{"formula": "hexagonal ordered ZrCuGa0.5Al0.5", "sg": "P-6m2, hexagonal", "xc": "HSE06", "remark": "doubtful: it includes the strain energy of another functional's geometry", "heat of formation [eV atom⁻¹]": -0.44}
{"formula": "Hg3SSe2", "sg": "P3m1", "case": "-2.4% uniaxial strain along [11-20], other dimensions held", "xc": "r²SCAN", "mean nearest-neighbour distance [Å]": 2.609, "minimum first-shell distance around Hg [Å]": 2.548, "largest Hg–ligand distance in the first coordination shell [Å]": 2.671}
{"formula": "tetragonal Cu2ZnHfS4", "sg": "I-42m, tetragonal", "xc": "HSE06", "theoretical band gap [eV]": 2.40}
{"formula": "hexagonal Sc3RuRh2Ga3", "sg": "P-62m, hexagonal", "xc": "r²SCAN", "near-Fermi-level density of states (DOS, window half-width ≈ 0.2 eV) [states/eV per atom]": 0.714}
{"formula": "rhombohedral ordered Mg0.4Cd0.6S0.8Se0.2", "sg": "R3m, rhombohedral", "xc": "PET-OMAD-S (machine-learned potential)", "mean atomic volume [Å³/atom]": 24.5}
{"formula": "monoclinic Ba2BiNbO6", "sg": "C2/m, monoclinic", "xc": "HSE06", "theoretical lowest direct bandgap [eV]": 3.166, "measured": "Ba2BiNbO6 (double perovskite, R-3): smallest direct gap = 3.24 eV (film, UV-vis transmission and reflection)"}
{"formula": "tetragonal PdCu4", "sg": "I4/m, tetragonal", "case": "+2.25% uniaxial strain along [001], other dimensions held", "xc": "OFR2", "near-Fermi-level density of states (DOS, window half-width ≈ 0.2 eV) [states/eV per atom]": 0.327, "E_strained − E_unstrained [meV per atom]": 4.379, "uniaxial stress (tension positive) [GPa]": 4.720}
{"formula": "tetragonal HfAsP", "sg": "P4/nmm, tetragonal", "xc": "GGA-PBEsol", "basal-plane ρλ [10⁻¹⁶ Ω m²]": 11.02, "ρ × λ parallel to the c axis [10⁻¹⁶ Ω m²]": 42.93, "isotropic Poisson ratio (VRH)": 0.308, "aggregate compressional wave velocity VP [km s⁻¹]": 4.755, "transverse acoustic velocity vT in polycrystalline form [km s⁻¹]": 2.507, "elastic Debye temperature θD [K]": 324.9}
{"formula": "rhombohedral ordered In0.4Al0.6P0.8Sb0.2", "sg": "R3m, rhombohedral", "xc": "GFN1-xTB (tight binding)", "remark": "without LO-TO splitting", "ω_max(Γ) [cm^-1]": 455}
{"formula": "BaCa3Pd", "sg": "Pm-3m", "xc": "mBEEF", "heat of formation [eV atom⁻¹]": -0.33}
{"formula": "monoclinic CdIn2Te2Se2", "sg": "C2, monoclinic", "xc": "r2SCAN-L", "theoretical lowest direct bandgap [eV]": 1.099}
{"formula": "orthorhombic V5In", "sg": "Cmmm, orthorhombic", "case": "on the lattice of V5Al", "xc": "r2SCAN+SOC", "theoretical band gap [eV]": 0.00}
{"formula": "Ti2In", "sg": "P63/mmc", "xc": "r²SCAN", "ρ × λ parallel to the c axis [10⁻¹⁶ Ω m²]": 6.894}
{"formula": "monoclinic Sr2InBiO6", "sg": "C2/m, monoclinic", "xc": "LDA", "heat of formation [eV atom⁻¹]": -2.37}
{"formula": "orthorhombic ordered PbSi0.25Ge0.75", "sg": "Pmm2, orthorhombic", "xc": "rSCAN", "theoretical band gap [eV]": 0.00}
{"formula": "Zr2N", "sg": "I41/amd", "xc": "HSEsol", "near-Fermi-level density of states (DOS, window half-width ≈ 0.2 eV) [states/eV per atom]": 0.296}
{"formula": "hexagonal BaAgBi", "sg": "P63/mmc, hexagonal", "xc": "GGA-PBEsol", "remark": "without LO-TO splitting", "ω_max(Γ) [cm^-1]": 129}
{"formula": "trigonal SnGe5", "sg": "P3m1, trigonal", "xc": "MS-B86bl", "near-Fermi-level density of states (DOS, window half-width ≈ 0.2 eV) [states/eV per atom]": 0.044}
{"formula": "Ti2Ge2O7", "sg": "C2/m", "xc": "MACE-MPA-0 (machine-learned potential)", "remark": "doubtful: it relaxed to a cell whose proportions differ from the given one's by over 8%; without LO-TO splitting", "ω_max(Γ) [cm^-1]": 880}
{"formula": "HP-Bi2O3", "case": "+1.6% biaxial strain in the (10-10) plane, other dimensions held", "xc": "GGA-PBEsol", "lowest Γ-point phonon frequency excluding acoustic modes (imaginary reported as negative) [cm^-1]": 38.43, "mean clamped-ion dielectric constant": 7.437, "zero-frequency electronic refractive index (directional average)": 2.727, "measured": "unstrained Bi2O3 (α (bismite), P21/c): refractive index = 2.42 (at 589 nm)"}
{"formula": "TiNi2Al9", "sg": "P-1", "xc": "GGA-PBEsol", "near-Fermi-level density of states (DOS, window half-width ≈ 0.4 eV) [states/eV per atom]": 0.474, "Voigt–Reuss–Hill shear modulus [GPa]": 42.63, "aggregate Young's modulus Y (VRH) [GPa]": 113.2, "highest Γ-point phonon frequency of the simulation cell [cm^-1]": 388.1, "isotropic Poisson ratio (VRH)": 0.328, "aggregate compressional wave velocity VP [km s⁻¹]": 6.545}
{"formula": "hexagonal SrMgNI", "sg": "P63mc, hexagonal", "xc": "PET-OMAD-S (machine-learned potential)", "remark": "without LO-TO splitting", "ω_max(Γ) [cm^-1]": 464}
{"formula": "tetragonal Ga2S2Te", "sg": "I41md, tetragonal", "xc": "GGA-PBEsol", "Voigt–Reuss–Hill shear modulus [GPa]": 20.02, "aggregate Young's modulus Y (VRH) [GPa]": 48.42, "single-crystal elastic constant C11 [GPa]": 58.91, "single-crystal elastic constant C12 [GPa]": 13.14, "single-crystal elastic constant C13 [GPa]": 13.51, "single-crystal elastic constant C33 [GPa]": 52.08}
{"formula": "tetragonal ScIn2Al", "sg": "I-4m2, tetragonal", "xc": "AM05", "mean atomic volume [Å³/atom]": 20.8}
{"formula": "ScTlGeI6", "sg": "P312", "xc": "GLLB-SC", "directionally averaged hole effective mass (harmonic mean) [m_0]": 3.590}
{"formula": "monoclinic Cu2ZnGeTe3S", "sg": "Cm, monoclinic", "case": "+3.6% uniaxial strain along [010]", "xc": "r²SCAN", "mean atomic volume [Å³/atom]": 25.2}
{"formula": "rhombohedral Mg6ZnSe3Te4", "sg": "R3m, rhombohedral", "xc": "PET-MAD-S 1.6 (machine-learned potential)", "heat of formation [eV atom⁻¹]": -1.15}
{"formula": "tetragonal Y2ZrP3", "sg": "I4/mmm, tetragonal", "xc": "HSE06", "mean atomic volume [Å³/atom]": 20.9}
{"formula": "monoclinic Ba2Ag2S2Se", "sg": "C2/m, monoclinic", "case": "-1.5% biaxial strain in the (001) plane", "xc": "SevenNet-l3i5 (machine-learned potential)", "E_strained − E_unstrained [meV per atom]": 3.075, "average in-plane stress (σxx + σyy)/2 (tensile > 0) [GPa]": -1.142}
{"formula": "orthorhombic Na4AgI5", "sg": "Immm, orthorhombic", "xc": "GGA-PBEsol", "heat of formation [eV atom⁻¹]": -1.19}
{"formula": "hexagonal TaV2C", "sg": "P63/mmc, hexagonal", "xc": "GGA-PBEsol", "lowest Γ-point phonon frequency excluding acoustic modes (imaginary reported as negative) [cm^-1]": -62.63}
{"formula": "TiTaIr2", "sg": "Pm", "xc": "SevenNet-l3i5 (machine-learned potential)", "remark": "doubtful; without LO-TO splitting", "ω_max(Γ) [cm^-1]": 174}